Simulation summary

| crystal | symmetry | case | theory | remark | result | experiment |
|---|---|---|---|---|---|---|
| rock-salt MgSe | - | -1.2% (111) biaxial strain | PBE | - | strain-induced change in total energy 2.622 meV/atom; mean biaxial stress (tension positive) -1.696 GPa | - |
| AlB₄N₃P₂ | Cm | - | PBEsol | - | E_f -0.55 eV/atom | - |
| BaMg₂F₆ | P-3m1 | - | HSE06@PBE | - | calculated band gap 7.96 eV | - |
| cubic InN | - | - | PBEsol+D3 | - | atomic volume 15.2 Å³ per atom | InN (P63mc): volume 15.39 Å³/atom (diffraction) |
| Y₃SiF₅ | P-62m | - | optB88-vdW | doubtful: it includes the strain energy of another functional's geometry | E_f -3.34 eV/atom | - |
| Ag4AsCl | R-3m | - | PET-MAD-S 1.6 (machine-learned potential) | - | E_f -0.01 eV/atom | - |
| KInSe₂ | I-42d | - | PBE | - | atomic volume 34.5 Å³ per atom | KInSe2 (C2/c): volume 31.17 Å³/atom (diffraction) |
| NbCo₆Ge₃Si₃ | P6mm | shear strain of +4.5% between the [0001] and [1-100] directions | PBEsol | - | density of states within about 0.4 eV of the Fermi energy 0.680 states/eV per atom; strain-induced change in total energy 8.467 meV/atom; stress in shear 4.976 GPa | - |
| CaSrTi2O6 | Pmm2 | - | r2SCAN+rVV10 | - | electron effective mass m* 0.70 m0 | - |
| MgZrHg6 | P-6m2 | - | r2SCAN | - | density of states within about 0.2 eV of the Fermi energy 0.470 states/eV per atom | - |
| In3Ga2N3As2 | Imm2 | - | PET-OMat-S (machine-learned potential) | - | minimum optical phonon frequency ω_min at the Γ point (imaginary modes negative) 28.48 1/cm | - |
| ZnSiN₂ | P3m1 | +1.5% (0001) biaxial strain | vdW-DF-cx | - | minimum optical phonon frequency ω_min at the Γ point (imaginary modes negative) 158.8 1/cm | - |